PBEsol gives CN3Ti3V (P4mm) a DOS within ~0.2 eV of EF of 0.471 states/eV per atom, a polycrystalline shear modulus in the Voigt-Reuss-Hill approximation of 198.9 GPa, an E_VRH of 488.5 GPa, an elastic tensor component C11 of 548.0 GPa, an elastic tensor component C12 of 210.6 GPa and an elastic tensor component C13 of 134.5 GPa.

PBE gives Al4Cu (I4/mmm) a DOS within ~0.2 eV of EF of 0.350 states/eV per atom.

optB88-vdW gives Au2Ba (P6/mmm) (biaxial ε∥ = -1%, (10-10) plane) a DOS within ~0.2 eV of EF of 0.319 states/eV per atom, a ⟨vF⟩ of 6.299 10⁵ m/s, a total energy per atom referenced to zero strain of 1.045 meV/atom and a mean in-plane stress σ∥ (positive = tensile) of -0.555 GPa.

r2SCAN predicts that C2HfTa (P-3m1) has a DOS within ~0.2 eV of EF of 0.263 states/eV per atom and a ⟨vF⟩ of 6.538 10⁵ m/s.

PBE predicts that C54 TiSi2 (Fddd) (at 6 GPa) has a DOS within ~0.2 eV of EF of 0.362 states/eV per atom.

r2SCAN gives Al2CuRh (P3m1) (remark: doubtful) a DOS within ~0.2 eV of EF of 0.441 states/eV per atom.

PBEsol gives gamma-AlTi (-2.4% uniaxial strain parallel to [110]) a DOS within ~0.2 eV of EF of 0.911 states/eV per atom, a ⟨vF⟩ of 3.723 10⁵ m/s, an orientationally averaged unscreened plasma frequency of 5.082 eV, a direction-averaged ρλ of 8.260 10⁻¹⁶ Ω m², a total energy per atom referenced to zero strain of 2.662 meV/atom and a σ (uniaxial, tension positive) of -2.175 GPa.

PBEsol predicts that fluorite-type CoSi2 (pressure: 2 GPa) has a DOS within ~0.2 eV of EF of 0.335 states/eV per atom, a ⟨vF⟩ of 7.576 10⁵ m/s, an orientationally averaged unscreened plasma frequency of 6.491 eV and a direction-averaged ρλ of 9.166 10⁻¹⁶ Ω m². In the lab, CoSi2 (Fm-3m) at ambient pressure shows a plasma energy of 5.8 eV (optical).

PBE predicts that α-Sn (Fd-3m) (at 2 GPa) has a DOS within ~0.2 eV of EF of 0.063 states/eV per atom.

LDA gives hcp Mg (P6_3/mmc) a DOS within ~0.2 eV of EF of 0.385 states/eV per atom and a ⟨vF⟩ of 10.07 10⁵ m/s.

PBE gives γ-ZrH (P42/mmc) (+2.25% shear strain between [001] and [100]) a DOS within ~0.2 eV of EF of 0.545 states/eV per atom, a ⟨vF⟩ of 3.104 10⁵ m/s, an orientationally averaged unscreened plasma frequency of 3.962 eV, a direction-averaged ρλ of 12.98 10⁻¹⁶ Ω m², a total energy per atom referenced to zero strain of 0.962 meV/atom and a σ_shear of 1.060 GPa.

r2SCAN gives AlB2-type B2Ti a DOS within ~0.2 eV of EF of 0.129 states/eV per atom, an orientationally averaged unscreened plasma frequency of 3.793 eV, an intraband plasma energy for polarisation parallel to the basal plane of 3.891 eV, an intraband plasma energy for polarisation parallel to the c axis of 3.590 eV, a direction-averaged ρλ of 21.99 10⁻¹⁶ Ω m² and a basal-plane resistivity scaling figure of merit (ρ0λ) of 20.31 10⁻¹⁶ Ω m².

AM05 gives Cu3Sn (Pm-3m) a DOS within ~0.2 eV of EF of 0.282 states/eV per atom and a ⟨vF⟩ of 10.87 10⁵ m/s.

LDA predicts that NiAs-type AsCo has a DOS within ~0.2 eV of EF of 0.612 states/eV per atom and a ⟨vF⟩ of 4.787 10⁵ m/s.

WC gives NTiW (P3m1) a DOS within ~0.2 eV of EF of 0.413 states/eV per atom and a ⟨vF⟩ of 5.356 10⁵ m/s.

PBEsol predicts that CdGeLa (P6_3/mmc) (keeping the LaAuGe lattice) has a DOS within ~0.2 eV of EF of 0.747 states/eV per atom, an orientationally averaged unscreened plasma frequency of 3.408 eV, an intraband plasma energy for polarisation parallel to the basal plane of 3.128 eV, an intraband plasma energy for polarisation parallel to the c axis of 3.909 eV, a direction-averaged ρλ of 16.28 10⁻¹⁶ Ω m² and a basal-plane resistivity scaling figure of merit (ρ0λ) of 20.56 10⁻¹⁶ Ω m².

r2SCAN predicts that Co2RhTa (P4/mmm) has a DOS within ~0.2 eV of EF of 0.642 states/eV per atom, a ⟨vF⟩ of 3.569 10⁵ m/s, a polycrystalline shear modulus in the Voigt-Reuss-Hill approximation of 154.3 GPa, an E_VRH of 389.7 GPa, an elastic tensor component C11 of 431.8 GPa and an elastic tensor component C12 of 213.2 GPa.

PBE predicts that LaB6 (Pm-3m) has a DOS within ~0.2 eV of EF of 0.119 states/eV per atom.

vdW-DF-cx predicts that TiNbGe (P3m1) has a DOS within ~0.2 eV of EF of 0.764 states/eV per atom and a ⟨vF⟩ of 2.917 10⁵ m/s.

LDA gives W2Si3 (I4/mmm) a DOS within ~0.2 eV of EF of 0.565 states/eV per atom.

rev-vdW-DF2 gives B2 AuZn (pressure: 20 GPa) a DOS within ~0.2 eV of EF of 0.226 states/eV per atom, a ⟨vF⟩ of 14.80 10⁵ m/s, an orientationally averaged unscreened plasma frequency of 9.817 eV and a direction-averaged ρλ of 7.794 10⁻¹⁶ Ω m².

PBEsol+SOC predicts that hexagonal PdTe (-3.6% [0001] uniaxial strain, lateral dimensions fixed) has a DOS within ~0.2 eV of EF of 0.499 states/eV per atom and a ⟨vF⟩ of 5.674 10⁵ m/s.

r2SCAN predicts that L12 LuPt3 (Pm-3m) has a DOS within ~0.2 eV of EF of 0.695 states/eV per atom, an orientationally averaged unscreened plasma frequency of 5.049 eV and a direction-averaged ρλ of 9.990 10⁻¹⁶ Ω m².

r2SCAN predicts that Au3Pb (Pm-3m) (keeping the Pd3Pb lattice) has a DOS within ~0.2 eV of EF of 0.312 states/eV per atom.

LAK predicts that C3Ta2V (P-3m1) has a DOS within ~0.2 eV of EF of 0.399 states/eV per atom.

PBE predicts that Be (P63/mmc) (+1.5% biaxial strain in the (10-10) plane, other dimensions held) has a DOS within ~0.2 eV of EF of 0.062 states/eV per atom, an orientationally averaged unscreened plasma frequency of 5.468 eV, a direction-averaged ρλ of 20.52 10⁻¹⁶ Ω m², a total energy per atom referenced to zero strain of 3.559 meV/atom and a mean in-plane stress σ∥ (positive = tensile) of 4.809 GPa.

PBE+D4 predicts that Al (pressure: 10 GPa) has a DOS within ~0.2 eV of EF of 0.352 states/eV per atom, a ⟨vF⟩ of 14.66 10⁵ m/s, an orientationally averaged unscreened plasma frequency of 12.37 eV and a direction-averaged ρλ of 5.133 10⁻¹⁶ Ω m². When Al (Fm-3m) at ambient pressure is measured, the plasma energy is 14.98 eV and the product of resistivity and mean free path is 7.6 10⁻¹⁶ Ω m² (single crystal, by Fuchs' model, residual resistivity against thickness).

r2SCAN predicts that B2 ScCu (Pm-3m) (on the lattice of ScPt) has a DOS within ~0.2 eV of EF of 0.657 states/eV per atom, an orientationally averaged unscreened plasma frequency of 5.434 eV and a direction-averaged ρλ of 9.562 10⁻¹⁶ Ω m².

PBE predicts that D022 Al3Ti (-0.8% uniaxial strain parallel to [001]) has a DOS within ~0.2 eV of EF of 0.454 states/eV per atom, a ⟨vF⟩ of 4.467 10⁵ m/s, a total energy per atom referenced to zero strain of 0.775 meV/atom and a σ (uniaxial, tension positive) of -1.669 GPa.

PBEsol predicts that omega-Ti (pressure: 6 GPa) (remark: doubtful: the average over energy may be far from the value at the Fermi level itself, and can even change the other way) has a DOS within ~0.2 eV of EF of 0.942 states/eV per atom.

SCAN gives hcp Ru (P63/mmc) a DOS within ~0.2 eV of EF of 0.724 states/eV per atom and a ⟨vF⟩ of 7.223 10⁵ m/s.

PBE gives rhombohedral B2Mo a DOS within ~0.2 eV of EF of 0.311 states/eV per atom.